Simulation summary

In the lab, unstrained SiO2 (P6222) shows a volume of 13.23 Å³/atom (diffraction). Within rigid-ion Morse (force field), high quartz (SiO2) (ε_biax = +3% in the (0001) plane) is found to have a V/N of 14 Å³/atom.